First-principles data

Measurements on SnWO4 (Pnna) find a volume of 13.65 Å³/atom (diffraction). At the r2SCAN level, orthorhombic stannous tungstate shows a mean atomic volume of 14 Å³/atom.

As measured, Pt3In (Pm-3m) has a volume of 15.86 Å³/atom (diffraction). At the r2SCAN level, L12 Pt3In [Pm-3m] shows a mean atomic volume of 16 Å³/atom.

According to r²SCAN+rVV10, Mg3Rh2Cu2CdSb4 [P-4m2] has a mean atomic volume of 20 Å³/atom.

At the r2SCAN level, Y6Mg5Si4 [Immm] shows a mean atomic volume of 24 Å³/atom.

At the r2SCAN level, Zr3C2As2 [P63/mmc] shows a mean atomic volume of 16 Å³/atom.

At the r²SCAN+D4 level, BiSbO2S [Pnma] shows a mean atomic volume of 20 Å³/atom.

According to r2SCAN, ordered Ge0.75Si0.25O2 [P21/c] has a mean atomic volume of 9 Å³/atom.

According to r²SCAN+rVV10, Ag15GaSn7TcSe8S16 [P1] has a mean atomic volume of 25 Å³/atom.